Computed values

When LiZrCoSi in F4̄3m is calculated with PBEsol+DMFT, the theoretical bandgap energy is 1.08 eV.
When C₆H₄N₂Se in P2₁/c is calculated with GW (G₀W₀@r2SCAN), the theoretical bandgap energy is 5.70 eV.
We ran HSE06+D3 on C₄H₄I₂ in P1̄ and found that its theoretical bandgap energy is 3.66 eV.
When rhombohedral BiAlO3 in R3c is calculated with TASK, the theoretical bandgap energy is 4.28 eV.
We ran DSH on indium monoxide (InO) in P4₁2₁2 and found that its theoretical bandgap energy is 4.36 eV.
We ran PBEsol+DMFT on W2Mo2CrN5 in P3m1 (P3m1 order with 9% unlike pairs) and found that its theoretical bandgap energy is 0.00 eV.
We ran PBEsol on LiCoC4O4 in P-43m and found that its theoretical bandgap energy is 4.08 eV.
When SnGe₁₁Si₂ in R3m (at p = 4 GPa) is calculated with HSE06, the theoretical bandgap energy is 0.52 eV.
We ran r2SCAN on Pt₃Ni₃Ge₄ in Cm (at p = 5 GPa) and found that its theoretical bandgap energy is 0.00 eV.
We ran MS2 on SrGaSiH in P3m1 (+2.4% biaxial strain in (101̄0), no Poisson relaxation) and found that its theoretical bandgap energy is 0.72 eV.
When Sn₂S₃Se in C2/m ((001) in-plane biaxial strain of +2%) is calculated with vdW-DF-C09, the theoretical bandgap energy is 0.67 eV.
We ran HSE06 on Zn₄NiAuGa₂ in P4/mmm and found that its theoretical bandgap energy is 0.00 eV.
When Ga₂SeTe₂ in Imm2 (+0.75% strain applied along the [100] axis) is calculated with r2SCAN, the theoretical bandgap energy is 1.46 eV. In the lab, unstrained Ga2SeTe2 (defect zincblende with ordered vacancy planes, F-43m) shows a band gap of 1.22 eV (optical transmission and reflectance).
We ran r2SCAN on Sc₆In₂CN in P4/mmm (shear strain of +2.25% between the [110] and [001] directions) and found that its theoretical bandgap energy is 0.00 eV.
When inverse perovskite Ti₃AlN ((111) in-plane biaxial strain of -1.5%) is calculated with HSE06, the theoretical bandgap energy is 0.00 eV.
When cesium silver bismuth chloride double perovskite in Fm3̄m ((001) in-plane biaxial strain of -2.25%) is calculated with evGW@r2SCAN, the theoretical bandgap energy is 3.81 eV. When unstrained Cs2AgBiCl6 (cubic double perovskite, Fm-3m) is measured, the band gap is 2.77 eV (powder, optical absorption).